DFT (PBE) predicts that tetragonal ordered Cd0.5Zn0.5S (#115) has a calculated Eg^dir of 1.484 eV.
PBE0@PBE gives AlInGa4As6 (Cm) (+3.6% biaxial strain in the (001) plane, other dimensions held) (remark: doubtful: a single step from semilocal orbitals may not be sound here) a calculated Eg^dir of 0.522 eV.
HSE06@PBE gives triclinic K4SnO4 (#2) (ε_biax = -1% in the (001) plane) a calculated Eg^dir of 4.179 eV.
DFT (r2SCAN) gives monoclinic Sc2InBN4 (#10) a calculated Eg^dir of 1.615 eV.
RPBE predicts that a two-dimensional crystal of Bi2Sb2SeTe5 has a calculated Eg^dir of 1.056 eV.
AM05 gives monoclinic GaAl6NAs6 (#8) a calculated Eg^dir of 0.610 eV.
In experiments on unstrained AgCl (Fm-3m), the smallest direct gap is 5.1 eV (roughly, at an unstated temperature, from the absorption edge). WC predicts that B3 AgCl (uniaxial strain ε = +2% along [110]) has a calculated Eg^dir of 1.143 eV.
DFT (LDA) predicts that orthorhombic Na4AgCl5 (#71) (uniaxial strain ε = -0.5% along [010]) has a calculated Eg^dir of 2.739 eV.
PBEsol+U predicts that tetragonal LiLaV2O7 (#119) (uniaxial strain ε = +3% along [110]) has a calculated Eg^dir of 0.894 eV.
HSE06@PBE predicts that Zn8S5Se3 (P3m1) (-2% biaxial strain in the (0001) plane) has a calculated Eg^dir of 2.474 eV.
PBEsol+D3(BJ) predicts that a two-dimensional crystal of ordered GaTe0.5Se0.5 has a calculated Eg^dir of 1.281 eV.
DFT (r2SCAN) gives hexagonal Y2OTe2 (#187) (uniaxial strain ε = -1% along [0001]) a calculated Eg^dir of 1.440 eV.
HSE06@PBE gives a two-dimensional crystal of NbWReS6 a calculated Eg^dir of 1.882 eV.
GW (G0W0 from PBE) predicts that ScAlN2 (P3m1) (at 3 GPa) has a calculated Eg^dir of 4.417 eV.
DFT (PBE) predicts that monoclinic LaLuNb2O8 (#5) has a calculated Eg^dir of 3.761 eV.
HSE06@PBE predicts that Ge5SiN8 (I-4) has a calculated Eg^dir of 3.464 eV.
HSE06@PBE predicts that monoclinic CdZn3S3Se (#6) (ε_biax = +1% in the (001) plane) has a calculated Eg^dir of 2.673 eV.
GW (G0W0 from PBE) predicts that trigonal TiSiC2 (#156) (under an applied pressure of 3 GPa) has a calculated Eg^dir of 1.752 eV.
Experimentally, BeO (P63mc) has a band gap of 10.6 eV (wurtzite). GW (G0W0 from PBE) gives wurtzite BeO a calculated Eg^dir of 10.37 eV.
Experiment gives MoO3 (orthorhombic alpha-MoO3, Pnma) a smallest direct gap of 3.2 eV (nanostructure, diffuse reflectance spectroscopy). PBE0 gives MoO3 (Cmcm) (at 4 GPa) a calculated Eg^dir of 2.567 eV.
PBE+D3(BJ) predicts that CuAu-ordered Ga0.5Al0.5As has a calculated Eg^dir of 1.067 eV.
Experimentally, unstrained GaSe (R3m) has a band gap of 2.0 eV. GW (G0W0 from PBEsol) predicts that gamma-GaSe (ε_biax = +2% in the (0001) plane) has a calculated Eg^dir of 1.327 eV.
DFT (PBE) predicts that trigonal ordered CdS0.5Se0.5 (#156) (ε_biax = -1.5% in the (11-20) plane) has a calculated Eg^dir of 0.649 eV.
hybrid DFT (HSE06) predicts that tetragonal Rb2ScAgCl6 (#123) has a calculated Eg^dir of 3.702 eV.
HSE06@PBE gives rhombohedral ordered AlAs0.5Sb0.5 (#160) (ε_biax = +1.6% in the (10-10) plane) a calculated Eg^dir of 0.776 eV.
Measurements on unstrained OsSi (cubic FeSi type, P213) find a band gap of 0.34 eV (300 K). hybrid DFT (HSE06) gives cubic OsSi (#198) (in the FeSi lattice) (remark: doubtful: the step to a band edge, which was taken from another method's bands, may not hold here) a calculated Eg^dir of 0.684 eV.
PBE0@PBE predicts that monoclinic InGa3PAs3 (#6) (-2.25% axial strain along [010] at fixed cross-section) has a calculated Eg^dir of 1.666 eV.
Experimentally, Ga0.6Al0.4As (alloy, F-43m) has a band gap of 1.92 eV (film, 296 K, band-edge photoluminescence peak energy, composition by AES). PBE+rVV10L gives rhombohedral ordered Ga0.6Al0.4As (#160) a calculated Eg^dir of 0.628 eV.
DFT (LDA) predicts that tetragonal CdSnO2 (#99) has a calculated Eg^dir of 1.104 eV.
HSE06@PBE predicts that a two-dimensional crystal of InS has a calculated Eg^dir of 2.809 eV.
Experiment gives In0.5Al0.5N (alloy, wurtzite, P63mc) an optical gap of 2.56 eV (film, sputtered on sapphire, degenerate n-type 10^20-10^21 cm-3, Burstein-Moss shifted). LAK predicts that trigonal ordered In0.5Al0.5N (#156) has a calculated Eg^dir of 1.629 eV.
When unstrained PbBi4Te7 (P-3m1) is measured, the band gap is 0.2 eV. PBE+D3(BJ) gives kochkarite (PbBi4Te7) (P-3m1) (+2.4% uniaxial strain along [11-20]) a calculated Eg^dir of 0.267 eV.